Formula & Symmetry & Case & Functional & Remark & Result & experiment \\
\hline
LiAgGa$_2$S$_4$ & I$\bar{4}$2m & +1.2% biaxial strain in the (001) plane & HSE06 & - & strain normal to the (001) plane -1.270 % & - \\
Ag$_3$RbS$_2$ & P$\bar{4}$m2 & at 0.5 GPa & PBEsol & without LO-TO splitting & top optical phonon 247 cm⁻¹ & - \\
Zr$_2$Ti$_2$PbGa & I4mm & - & HSE06 & - & energy of formation -0.43 eV per atom & - \\
zinc-blende indium(III) phosphide & - & +0.8% uniaxial strain along [110] & r2SCAN & - & volume 25.9 Å³ per atom & unstrained InP (F-43m): volume 25.27 Å³/atom (diffraction) \\
ScGa3Al2N6 & P-4m2 & - & B3LYP & - & calculated band gap 4.11 eV & - \\
high-pressure clinoenstatite (magnesium metasilicate) & C2/c & at 4 GPa & HSE06 & - & volume 9.8 Å³ per atom & MgSiO3 (Pbca) at ambient pressure: volume 10.39 Å³/atom (diffraction) \\
In$_4$GaP$_3$As$_2$ & R3m & -1.5% uniaxial strain along [11-20] & r2SCAN & - & energy relative to the unstrained cell 1.669 meV/atom; uniaxial stress, positive in tension -1.395 GPa & - \\
CuScSe$_2$ & I$\bar{4}$2d & - & r2SCAN+SOC & - & calculated band gap 1.25 eV & - \\
AlB2N3 & I-4m2 & at 12 GPa & r2SCAN & - & lowest optical phonon at the zone centre (negative if imaginary) 345.9 cm⁻¹; mean lattice thermal conductivity at 300 K 240.6 W/(m K); lattice thermal conductivity across the c axis at 300 K 276.9 W/(m K); mean lattice thermal conductivity at 300 K with a single isotope of each element 259.7 W/(m K) & - \\
Cd$_2$Ge & Fm$\bar{3}$m & - & RPA@r2SCAN & - & energy of formation 0.14 eV per atom & - \\
MoVC & P21/m & - & HSE06 & - & density of states within about 0.2 eV of the Fermi level 0.403 states/eV per atom & - \\
SnSi$_3$ & Cm & +3% biaxial strain in the (001) plane & PBEsol & doubtful: the gap is so narrow that the bands may be crossed or inverted & calculated smallest direct gap 0.441 eV & - \\
MgCdO$_2$ & I$\bar{4}$2d & - & DD-RSH-CAM & - & calculated smallest direct gap 4.016 eV & - \\
SrRu2SiAs & I4mm & - & LDA & - & volume 17.7 Å³ per atom & - \\
MgNiO2 & P4/mmm & - & PBEsol+SOC & - & net moment 0.10 μB per atom & - \\
beta-GaSe & P63/mmc & +2% biaxial strain in the (10-10) plane & PBEsol+D3(BJ) & - & calculated band gap 0.82 eV & unstrained GaSe (P63/mmc): band gap 2.0 eV \\
MAX-phase Ti$_2$CGe & - & +0.5% biaxial strain in the (10-10) plane & MACE-MPA-0 (machine-learned potential) & - & volume 13.5 Å³ per atom & - \\
AlGaSe5 & I-4 & - & LDA & - & volume 23.3 Å³ per atom & - \\
Sc$_2$In$_2$S & R$\bar{3}$m & -1.5% uniaxial strain along [11-20] & PBEsol & - & lowest optical phonon at the zone centre (negative if imaginary) 47.41 cm⁻¹ & - \\
AuInSb$_2$ & P4mm & - & HISS+SOC & - & calculated band gap 0.00 eV & - \\
TiNbMoGe & P4mm & - & PBEsol & - & density of states within about 0.2 eV of the Fermi level 0.718 states/eV per atom; mean Fermi velocity 3.479 10⁵ m/s; shear modulus (Hill average) 85.21 GPa; Young's modulus (Hill average) 222.0 GPa; elastic constant C11 275.7 GPa; elastic constant C12 153.1 GPa & - \\
Mg$_3$Cd$_4$S$_5$Se$_2$ & R3m & - & MS-PBEl & doubtful: it includes the strain energy of another functional's geometry & energy of formation -0.93 eV per atom & - \\
NaAgSeTe$_2$ & C2/c & - & HSE06 & - & volume 30.9 Å³ per atom & - \\
BaSe$_3$ (barium triselenide) & P$\bar{4}$2$_1$m & +1.2% uniaxial strain along [100] & PBEsol & - & energy relative to the unstrained cell 0.431 meV/atom; uniaxial stress, positive in tension 0.424 GPa & - \\
Cs$_2$K$_2$Cu$_3$Ag & Pmm2 & - & r2SCAN+SOC & - & volume 37.1 Å³ per atom & - \\
AuAgSn$_4$ & P2/m & - & PET-OMAD-S (machine-learned potential) & - & bulk modulus 62 GPa & - \\
MgCdZn$_3$S$_5$ & R3m & - & PBEsol & doubtful & mean lattice thermal conductivity at 300 K 8.891 W/(m K); lattice thermal conductivity along the c axis at 300 K 4.378 W/(m K) & - \\
AgAuIn$_2$S$_4$ & I$\bar{4}$ & - & HSE06 & - & volume 24.5 Å³ per atom & - \\
Ga$_3$Al$_2$P$_4$Sb & R3m & - & PBEsol & without LO-TO splitting & top optical phonon 437 cm⁻¹ & - \\
CaYCu$_2$Ge$_2$ & P$\bar{3}$m1 & - & r2SCAN & doubtful: it relaxed to a cell whose proportions differ from the given one's by over 8% & density of states within about 0.2 eV of the Fermi level 0.404 states/eV per atom; shear modulus (Hill average) 39.49 GPa; Young's modulus (Hill average) 100.8 GPa; elastic constant C11 157.7 GPa; elastic constant C12 63.09 GPa; elastic constant C13 54.93 GPa & - \\
MgAl$_8$ & I4/mmm & - & PBEsol+D3(BJ) & doubtful & density of states within about 0.2 eV of the Fermi level 0.358 states/eV per atom & - \\
ZrGaZn$_2$ & I4/mmm & - & r2SCAN-L & - & energy of formation -0.22 eV per atom & - \\